Compound; Space group; System; Theory; Remark; Result; measured
LiSe8; No. 2; -; rVV10; -; "density of states within about 0.2 eV of the Fermi level 0.237 states/eV per atom; shear modulus (Hill average) 7.39 GPa; Young's modulus (Hill average) 19.73 GPa; Poisson's ratio (Hill average) 0.334"; -
Li2SiSe3; No. 44; -; SevenNet-0 (machine-learned potential); -; volume 23.5 Å³ per atom; -
Cs2Mg2AsSb; P4mm; -; DFT (r2SCAN); -; computed smallest direct gap 1.391 eV; -
Ba3La4Se9; No. 146; -; DFT-PBEsol; -; mean electron effective mass 1.05 electron masses; -
BaBiO2I; No. 63; -; MACE-MPA-0 (machine-learned potential); -; volume 26.2 Å³ per atom; volume = 24.69 Å³/atom (diffraction)
CsBa2TaO5; No. 71; -; DFT-PBEsol; -; computed smallest direct gap 3.388 eV; -
ordered Ta0.25Nb0.75C; No. 221; -; hybrid DFT (HSE06); doubtful: it includes the strain energy of another functional's geometry; formation energy -0.71 eV per atom; -
Si2CGe; Fmm2; -0.8% uniaxial strain along [001]; r2SCAN+D3(BJ); -; computed band gap 0.00 eV; -
LaSi3Ge2; Imm2; -; DFT (r2SCAN); -; "density 5.187 g/cm³; mean distance to the nearest neighbour 2.587 Å; lattice constant a 3.824 Å; lattice constant b 9.768 Å; lattice constant c 6.315 Å; mean distance from Ge to its 3 nearest neighbours 2.508 Å"; -
ZnAs; No. 61; uniaxial [010] strain of -2.4%; DFT (r2SCAN); without LO-TO splitting; highest zone-center phonon frequency 262 cm⁻¹; -
Bi2TaNbO8; No. 5; -; DFT (r2SCAN); -; mean electron effective mass 1.42 electron masses; -
PtNiO4; No. 10; -; r2SCAN+D3(BJ); -; mean distance from the O site to its 3 nearest neighbours 1.948 Å; -
Fr2Rb2Ag4TeSe3; No. 8; -; DFT-PBEsol; -; bulk modulus 30 GPa; -
CsRb2InBr3Cl; No. 6; -1.6% (001) biaxial strain; DFT (r2SCAN); -; "energy relative to the unstrained cell 0.948 meV/atom; mean in-plane stress, positive in tension -0.236 GPa"; -
Au2Al2SSe3; C2; -; DFT (LDA); doubtful: it relaxed to a cell whose proportions differ from the given one's by over 8%; computed band gap 1.04 eV; -
cubic Hf3N4; No. 220; uniaxial [110] strain of +1.5%; DFT-PBEsol; without LO-TO splitting; highest zone-center phonon frequency 676 cm⁻¹; -
Nb2IrPt5; No. 139; uniaxial [100] strain of -2%; PET-OMat-S (machine-learned potential); without LO-TO splitting; highest zone-center phonon frequency 178 cm⁻¹; -
ZrRu2Sb; P4/mmm; -; DFT-PBEsol; -; "density of states within about 0.2 eV of the Fermi level 0.388 states/eV per atom; mean Fermi velocity 4.291 10⁵ m/s; shear modulus (Hill average) 78.17 GPa; Young's modulus (Hill average) 208.2 GPa; elastic constant C11 288.6 GPa; elastic constant C12 163.5 GPa"; -
KAlO2; No. 33; -; DFT (r2SCAN); -; volume 14.5 Å³ per atom; KAlO2 (Pbca): volume = 14.35 Å³/atom (300 K, diffraction)
HfTiNbAu; No. 99; -; PET-OMat-S (machine-learned potential); -; volume 18.5 Å³ per atom; -
weberite-type La3TaO7; No. 63; uniaxial [100] strain of +0.5%; DFT-PBEsol; -; "energy relative to the unstrained cell 0.200 meV/atom; uniaxial stress, positive in tension 0.880 GPa"; -
CuGe4SSe4; R3m; -; DFT (LDA); -; density of states within about 0.2 eV of the Fermi level 0.341 states/eV per atom; -
Ta4AlW5; No. 123; -0.5% (001) biaxial strain; DFT (r2SCAN); -; "lattice constant a 3.261 Å; lattice constant c 15.46 Å; density 16.86 g/cm³; mean distance to the nearest neighbour 2.763 Å; shortest distance from W to its first shell of neighbours 2.678 Å; longest distance from W to its first shell of neighbours 3.261 Å"; -
Mg3CdTeS3; No. 160; -; rSCAN; -; volume 25.6 Å³ per atom; -
ZrVAu; No. 129; under 2.5 GPa pressure; HSEsol; -; density of states within about 0.2 eV of the Fermi level 0.699 states/eV per atom; -
WRu3; Pmmn; -; hybrid DFT (HSE06); doubtful: it includes the strain energy of another functional's geometry; formation energy -0.06 eV per atom; -
CaZn2SiGe; No. 63; -; hybrid DFT (HSE06); -; formation energy -0.31 eV per atom; -
PrFe2; No. 227; -; hybrid DFT (HSE06); -; computed band gap 0.00 eV; -
SrCaAuSb; No. 216; uniaxial [100] strain of +0.75%; PET-OMAD-S (machine-learned potential); -; lowest optical phonon at the zone centre (negative if imaginary) 41.25 cm⁻¹; -
ZrS2; Fd-3m; on the lattice of TiS2; hybrid DFT (HSE06); -; computed smallest direct gap 0.443 eV; -
Fe7Pd; No. 166; -; EAM (force field); -; lowest optical phonon at the zone centre (negative if imaginary) 122.4 cm⁻¹; -
MgTiO3; No. 36; -; WC; doubtful: it includes the strain energy of another functional's geometry; formation energy -2.94 eV per atom; MgTiO3 (R-3): formation enthalpy = -1570 kJ/mol (298 K, Kubaschewski's thermochemical tables)